WC predicts that Ba2OS (R-3m, rhombohedral) has a V/N of 25.8 Å³ per atom. DFT (PBE) predicts that B2 RuAl (Pm-3m) (-1.5% biaxial strain in the (001) plane) (remark: without LO-TO splitting) has a highest-frequency Γ mode without LO–TO splitting of 325 1/cm. r2SCAN meta-GGA predicts that PbIrPAs (P3m1, trigonal) (+2% (0001) biaxial strain) has a cell length a of 3.805 Å, a cell length c of 8.206 Å, a ρ of 8.155 g cm⁻³, a mean nearest-neighbor separation of 2.433 Å, a minimum distance from P to its nearest neighbors of 2.274 Å and a maximum first-shell P–neighbour separation r_max of 2.274 Å. In experiments on BaZr0.5Sn0.5O3 (alloy, Pm-3m), the band gap is 4.2 eV (UV-vis diffuse reflectance at room temperature). RPBE gives Ba2ZrSnO6 (Fm-3m, cubic) a calculated energy gap of 3.61 eV. r2SCAN meta-GGA gives TiNb7 (P2/m, monoclinic) an electronic DOS in a window of about ±0.2 eV centered on the Fermi energy of 1.399 states/eV per atom. Experimentally, ZnGeN2 (Pna21) has a volume of 11.40 Å³/atom (diffraction). PBE+D3(BJ) gives ZnGeN2 (P-6m2, hexagonal) a V/N of 13.0 Å³ per atom. LDA (VWN) predicts that GaAlNSb (P3m1, trigonal) (remark: doubtful) has a mean magnitude of the group velocity on the Fermi surface of 4.228 10⁵ m/s. In the lab, unstrained SiC (21R, R3m) shows a band gap of 2.86 eV (4.2 K, indirect, exciton gap (exciton binding energy not added)). GFN1-xTB (tight binding) gives 21R-SiC (R3m, rhombohedral) ((0001)-plane biaxial strain: +1.6%, cell clamped out of plane) a calculated energy gap of 2.15 eV. DFT (PBEsol) predicts that In4Ga2P3As3 (Cm) (-1.5% biaxial strain in the (001) plane, other dimensions held) has a calculated minimum direct band gap of 0.343 eV. DFT (PBEsol) predicts that CsCNS (Pnma, orthorhombic) (strained +2.4% in shear between [010] and [001]) has a calculated minimum direct band gap of 4.167 eV. optB86b-vdW predicts that HfVTi2O8 (Cmm2) (-1% biaxial strain in the (100) plane) has a magnetization M of 0.08 μB/atom. r2SCAN meta-GGA gives BeZn3Se4 (R3m, rhombohedral) a V/N of 21.4 Å³ per atom. WC predicts that B20 CoGe (P213, cubic) (under an applied pressure of 6 GPa) has a V/N of 11.7 Å³ per atom. DFT (PBE) gives TlCuO (Cmcm, orthorhombic) (remark: doubtful: it relaxed to a cell whose proportions differ from the given one's by over 8%) a directionally averaged hole effective mass (harmonic mean) of 1.151 m_e. DFT (PBEsol) gives Fe3Pt2Ni3 (Pmmm) (-1% biaxial strain in the (010) plane) a V/N of 11.9 Å³ per atom. DFT (PBE) predicts that CdSc2O4 (Fd-3m) (remark: doubtful) has a directionally averaged hole effective mass (harmonic mean) of 0.866 m_e.